Simulation summary

With vdW-DF3-opt1, we obtain for Tc2PdPtO8 (P-1) a density of states within about 0.4 eV of the Fermi level of 0.584 states/eV per atom. With GGA-PBEsol, we obtain for ZrFe4Si2(100) surface (P4_2/mnm) (10.3 Å film) a density of states within about 0.2 eV of the Fermi level of 0.829 states/eV per atom, a spin polarisation near the Fermi level of -8.24 % and a largest spin moment on one atom of 2.231 μB. With r2SCAN+SOC, we obtain for the N_{C} defect (site 5 of 7) in V2Nb3Ta2C7 (R3m) (4.76% N) a density of states within about 0.4 eV of the Fermi level of 0.418 states/eV per atom. With SevenNet-l3i5 (machine-learned potential), we obtain for V4Rh (C2/m) (remark: without LO-TO splitting) a highest zone-center phonon frequency of 261 cm-1. With TPSS, we obtain for HfScAs (Pmm2) a density of states within about 0.4 eV of the Fermi level of 0.710 states/eV per atom. Calculations on AgCuIn2Te2S2 (Fmm2) with HSE (remark: doubtful: it includes the strain energy of another functional's geometry) yield an energy of mixing from AgCuIn2S4 and AgCuIn2Te4 in the I-42m structure of 43.23 meV/atom. Experimentally, NiS2 (Pa-3) has a volume of 15.24 Å³/atom (135 K, diffraction). Calculations on NiS2 (P2_1/c) with r2SCAN+rVV10 yield a volume of 16 Å³/atom. Calculations on ordered AgInSe1.5S0.5 (Pc) with GGA-PBEsol yield an energy of mixing from AgInS2 and AgInSe2 in the Pna21 structure of 0.010 meV/atom.